According to HSE06, rock-salt cesium fluoride has a calculated Eg of 7.2 eV. In the lab, it shows a band gap of 10.0 eV. According to HSE03, ordered GaP₀.₂₅As₀.₇₅ (Cm) has a calculated Eg of 1.2 eV. In the lab, GaP0.25As0.75 (alloy, F-43m) shows a band gap of 1.72 eV (film, photoluminescence). According to HSE06@PBE, In₂PO₅ (P1̄) (-1.5% biaxial strain in the (001) plane) has a calculated Eg of 3.5 eV. According to B3LYP, cuprite-type silver(I) oxide (-0.8% biaxial strain in the (001) plane) has a calculated Eg of 1.6 eV. Experimentally, unstrained Ag2O (Pn-3m) has a band gap of 1.4 eV. At the HSE06@PBE level, ordered LiAl₀.₂₅Ga₀.₇₅O₂ (P1) (-1.2% biaxial strain in the (001) plane) shows a calculated Eg of 5.5 eV. According to r2SCAN, ScAlAs₂ (P3m1) has a calculated Eg of 1.9 eV. At the PBEsol level, Sr₂FeI₆ (Fm3̄m) (at 2 GPa) shows a calculated Eg of 0.4 eV. According to PBE0@PBE, Li6MgCl8 (Fm-3m) has a calculated Eg of 8.6 eV. At the PBE level, Ga4PAsSb2 (P1) (+2.25% uniaxial strain along [100]) shows a calculated Eg of 0.0 eV. According to PBEsol, ferroelectric lithium tantalate (-1.2% biaxial strain in the (0001) plane) has a calculated Eg of 3.8 eV. In the lab, unstrained LiTaO3 (R3c) shows a band gap of 4.71 eV (UV absorption edge). At the HSE06@PBE level, double perovskite barium zinc tungstate (-1.2% uniaxial strain along [110]) shows a calculated Eg of 4.8 eV. According to PBEsol, MnRuP₂ (P2₁/m) has a calculated Eg of 0.0 eV. According to HSE03, rhombohedral KNbO3 (R3m) (started as R3m) has a calculated Eg of 3.5 eV. According to rVV10, Li₂AgIn (Fm3̄m) has a calculated Eg of 0.0 eV. At the LDA+SOC level, CuPt-ordered Ga2AsSb (R3m) shows a calculated Eg of 0.0 eV. In the lab, GaAs0.5Sb0.5 (alloy, F-43m) shows a band gap of 0.81 eV. According to AM05, α-quartz silica (+1% uniaxial strain along [1-100]) has a calculated Eg of 5.8 eV. In the lab, unstrained SiO2 (quartz, P3121) shows a band gap of 9.0 eV (approximate).